crystal & symmetry & system & theory & theoretical bandgap energy [eV] & lab value \\
\hline
SrYAuSe2S & No. 6 & - & SOGGA11 & 0.7 & - \\
WO2F2 & No. 9 & - & HSE & 3.6 & - \\
W3Mo2S7Se3 & No. 8 & nanosheet, 1 monolayer & HSE06+D3(BJ) & 2.1 & - \\
GdPtSi & No. 109 & (1 1 0) surface, thickness t = 7.2 Å & HSE & 0.0 & - \\
ScNiSn & - & (100) film, about 10 Å thick, with Si for the outermost Sn & HSE & 0.0 & - \\
Pt2NiAgAl6 & No. 156 & (11-20) surface, thickness t = 6.3 Å & HSE & 0.0 & - \\
In2SnTeO8 & No. 65 & (0 1 0) surface, thickness t = 10.5 Å & r²SCAN & 1.6 & - \\
Pd2Ni6N & No. 225 & (1 1 1) surface, thickness t = 4.2 Å & BLYP & 0.0 & - \\
Sc4BiTe3 & No. 139 & - & GGA-PBEsol & 0.0 & - \\
YPtNi & No. 189 & (10-10) surface, thickness t = 11.7 Å & r2SCAN+rVV10 & 0.0 & - \\
SrMgCl4 & No. 65 & - & DFT-LDA & 4.0 & - \\
YGa & No. 63 & - & HSE & 0.0 & - \\
NdRu2Ge2 & No. 139 & (1 0 0) surface, thickness t = 4.2 Å & vdW-DF2 & 0.0 & - \\
MoNi2Si3 & No. 26 & - & HSE12s & 0.0 & - \\
TiMo & No. 59 & - & HSE & 0.0 & - \\
Na3Ba3AsSb2 & P-62m & - & r²SCAN & 1.1 & - \\
Al5As4Sb & No. 44 & - & DD-RSH-CAM & 1.6 & - \\
orthorhombic SrCuO2 & - & (1 0 0) surface, thickness t = 3.6 Å & HISS & 0.0 & SrCuO2 (Cmcm): optical gap 1.42 eV (roughly, for light polarised along the Cu–O chains, at 300 K, by optical absorption and photoreflectance, on a single crystal) \\
Co2NiCu2 & No. 107 & (1 1 0) surface, thickness t = 5.2 Å & HISS & 0.0 & - \\
Fe4ZnGa & C2/m & (110) surface, 14.0 Å film & HISS & 0.0 & - \\
Sc4SbTeSeS & No. 10 & - & DFT-LDA & 0.0 & - \\
TaWN & No. 129 & (1 0 0) surface, thickness t = 7.7 Å & HSE & 0.0 & - \\
BaSrW2O8 & No. 119 & (1 0 0) surface, thickness t = 7.8 Å & HISS+SOC & 7.0 & - \\
Nb3W3Mo2 & No. 71 & (1 0 0) surface, thickness t = 9.0 Å & HSE & 0.0 & - \\